- PdAs2 (Pa-3), (001) surface, 11.9 Å film: r²SCAN (remark: doubtful: it includes the strain energy of another functional's geometry) surface formation energy 0.9 J m⁻²
- Pd (Fm-3m): GGA-PBE G$_{VRH}$ 38.66 GPa, E$_{VRH}$ 107.6 GPa, stiffness matrix element C11 189.5 GPa, stiffness matrix element C12 154.2 GPa, stiffness matrix element C44 64.92 GPa, Poisson's ratio (Voigt–Reuss–Hill average) 0.392; vs expt.: shear modulus 48 GPa (fcc, 293 K), Young's modulus 124 GPa (fcc), C11 227.1 GPa (single crystal, 300 K), C12 176 GPa (cubic, single crystal, 298 K, adiabatic), C44 70.8 GPa (fcc, single crystal), Poisson's ratio 0.39 (fcc)
- ordered Hg$_{0.5}$Zn$_{0.5}$O(110) surface (Cmmm, No. 65), 18.3 Å thick: GGA-PBE surface formation energy 0.2 J m⁻²
- MgZnO2 (P4/mmm): GGA-PBEsol ε(0) 16
- SnMn$_{3}$(0001) surface (P6$_{3}$/mmc, No. 194), 4.2 Å thick: GGA-PBE (remark: doubtful: it includes the strain energy of another functional's geometry) surface formation energy 1.5 J m⁻²
- B1 barium oxide(110) surface, 11.9 Å thick: r2SCAN+D3(BJ) CBM depth below vacuum 0.8 eV; vs expt.: BaO (Fm-3m): electron affinity 0.57 eV (powder, quoted from Tsou and Hensley)
- BiSbTe$_{3}$ (R3m, No. 160), sheet, 3 monolayers: PBE+D3(BJ) (remark: doubtful) CBM depth below vacuum 4.4 eV
- cubic SrF2 (Fm-3m), neutral Li interstitial, 24-atom cell, F-rich: GGA-PBEsol formation energy E$_{f}$ 2.6 eV